Compound, Space group, System, measured, Functional, Remark, Result
Cu3ZnAl2, No. 74, "neutral aluminum antisite on the zinc site (AlZn), simulation box of 24 atoms", -, HSE06, -, average DOS within approximately ±0.4 eV of the Fermi level 0.153 states/eV per atom
(100) Pt2AgZn2 surface, No. 127, d_slab = 3.7 Å, -, PBEsol, -, average DOS within approximately ±0.2 eV of the Fermi level 0.373 states/eV per atom
HfZrCSb, P63mc, "neutral C interstitial, 32-atom cell, from the pure elements", -, PBEsol, -, formation energy E_f 2.41 eV
WSiC2, No. 160, -, -, PET-MAD-S 1.6 (machine-learned potential), -, formation enthalpy 0.14 eV/atom
IrCu, -, "(100)-oriented slab, ~11 Å slab cut parallel to {111} of the cubic parent structure, with Al occupying the outermost Cu sites", -, HISS, -, work function Φ 5.29 eV
ScHCl, No. 166, "neutral chlorine interstitial (Cl_i), simulation box of 24 atoms", -, HSE06+D3(BJ), -, average DOS within approximately ±0.4 eV of the Fermi level 0.254 states/eV per atom
CuIn2AsTe2, I-4m2, "neutral Te-on-As antisite, 30-atom cell", -, PBEsol+D3(BJ), -, calculated electronic gap between occupied and empty levels 0.000 eV
(110) Ca5S4Se surface, No. 12, d_slab = 7.6 Å, -, HSE06, -, electron affinity χ 2.18 eV
zircon-type ScVO4, No. 141, "tantalum-for-scandium substitution (Ta_Sc), 1 out of 6", "undoped ScVO4 (I41/amd): optical gap 3.49 eV (77 K, lowest band of the luminescence excitation spectrum)", r2SCAN, -, calculated widest DOS gap near the Fermi level EF 2.693 eV; calculated electronic gap between occupied and empty levels 0.000 eV
Ti2NiSi2, P4/mbm, -, -, MS-B86bl, -, formation enthalpy -0.73 eV/atom
Hf2MnIr, No. 225, -, -, HSE06, doubtful, average DOS within approximately ±0.4 eV of the Fermi level 0.113 states/eV per atom
Fe7Co, No. 187, "manganese-for-iron substitution (MnFe) (site 2 of 4), 14.3% Mn doping", -, LDA, "doubtful: the cells may be in different spin or electronic states, so their differences needn't come from the stated change", average DOS within approximately ±0.4 eV of the Fermi level 1.312 states/eV per atom
β-MoGe2, I4/mmm, "Sn substituting for Ge, 1 in 18", -, r2SCAN, -, average DOS within approximately ±0.4 eV of the Fermi level 0.204 states/eV per atom
Ti5MnIr6, No. 71, "vanadium-for-titanium substitution (next to 8 Ir), 1 out of 10", -, HSE06, doubtful: it includes the strain energy of another functional's geometry, substitution energy E_sub 1.01 eV
La2FeMoCu2Al10, No. 5, -, -, HSE06, doubtful, maximum spin magnetic moment on a single atom 2.216 μB
ZrTiPt2Si2, No. 26, "nickel-for-platinum substitution (NiPt) (next to 2 Pt, 4 Si, 4 Ti and 2 Zr), 1 out of 8", -, HSE06, "doubtful: the average over energy may be far from the value at the Fermi level itself, and can even change the other way", average DOS within approximately ±0.4 eV of the Fermi level 0.186 states/eV per atom
VMo2O8, P-3m1, -, -, r²SCAN+rVV10, -, formation enthalpy -2.23 eV/atom
(010) Ti2W surface, No. 11, d_slab = 8.9 Å, -, HSE06, -, average DOS within approximately ±0.2 eV of the Fermi level 0.752 states/eV per atom
2H-NbSe2, -, "antimony-for-selenium substitution (SbSe), 1 out of 36", -, PET-OMAD-S (machine-learned potential), doubtful: it includes the strain energy of another functional's geometry, substitution energy E_sub 2.00 eV
Y5Bi4Se, I4/m, "(100) surface, 19.4 Å film", -, r2SCAN, -, surface energy 0.76 J m⁻²
CaAu2GaGe, No. 129, "neutral gold antisite on the calcium site (AuCa), simulation box of 30 atoms", -, PBEsol, -, average DOS within approximately ±0.4 eV of the Fermi level 0.407 states/eV per atom
Cr12PdRh3, No. 202, -, -, PBEsol, -, average volume per atom 12.0 Å3/atom
(100) CsSnSe3 surface, No. 2, d_slab = 5.9 Å, -, PBEsol, -, VBM depth below vacuum 4.79 eV
K2SCl6, C2/m, "(110) surface, 11.1 Å film", -, PBEsol, -, electron affinity χ 4.18 eV